PBE0 predicts that lanthanum oxysulphate (La2O2(SO4)) (C2/c) has a formation energy of -2.9 eV/atom.
r2SCAN with independent particles and G0W0's gap predicts that chalcopyrite zinc tin diphosphide (using the r²SCAN-relaxed structure) (remark: at long wavelengths) has a refractive index of 3.15 and a birefringence of 0.0218.
DD-r2SCANH gives CdSb-type zinc monoantimonide (using the r²SCAN-relaxed structure) a calculated least direct gap of 0.83 eV.
AM05 gives tetragonal strontium dicarbide (I4/mmm) a lattice constant a of 4.078 Å and a lattice constant c of 6.768 Å. In the lab, it shows a = 4.11, c = 6.68 Å (tetragonal).
G₀W₀@HSE06 gives orthorhombic calcium silicon nitride (using the r²SCAN-relaxed structure) a calculated least direct gap of 5.55 eV. Experimentally, it has an optical gap of 4.16 eV (orthorhombic, approximate value, diffuse reflection spectrum).
optB88-vdW gives RuGa2 (Fddd) a lattice constant a of 4.791 Å, a lattice constant b of 8.310 Å and a lattice constant c of 8.742 Å. In experiments on it, a = 8.19, c = 8.712 Å (orthorhombic TiSi2 type, ceramic, powder XRD, on the paper's own axes).
optB86b-vdW gives cubic Laves phase Fe2Lu a spin moment of Lu of 0.23 μB and a spin moment of Fe of 1.71 μB. In experiments on Fe2Lu (Fd-3m), the ordered moment is 1.7 μB (C15 cubic Laves, for Fe, neutron diffraction).
DFT-HSE06 predicts that barium chromate(VI) (BaCrO4) (Pnma) has a volume of 16 Å³/atom. As measured, it has a volume of 15.38 Å³/atom (diffraction).